ordered GeS0.5Te0.5 (Cm), +0.5% biaxial strain parallel to (001) by WC -> volume 22.9 Å³ per atom
FeNi3S4 (P-43m) by BEEF-vdW -> volume 17.6 Å³ per atom
K2H2Te (C2/c) by hybrid DFT (HSE06) -> volume 27.8 Å³ per atom
Ni-Al compound NiAl3 (C2/m), ε_[100] = +2%, uniaxial by DFT (r2SCAN) -> volume 13.9 Å³ per atom
brookite TiO2, ε_[001] = -1.6%, uniaxial by GFN1-xTB (tight binding) -> volume 9.5 Å³ per atom; vs observed: unstrained TiO2 (Pbca): volume = 10.72 Å³/atom (diffraction)
ZnO (zinc oxide) (P3m1), -1.2% biaxial strain parallel to (0001) by DFT (r2SCAN) -> volume 11.6 Å³ per atom; vs observed: unstrained ZnO (P63mc): volume = 11.90 Å³/atom (293 K, diffraction)
chalcopyrite CuInS2 (I-42d) by DFT (LDA) -> volume 20.1 Å³ per atom; vs observed: volume = 21.22 Å³/atom (diffraction)
In4NP2As (Cm) by MACE-MPA-0 (machine-learned potential) -> volume 24.0 Å³ per atom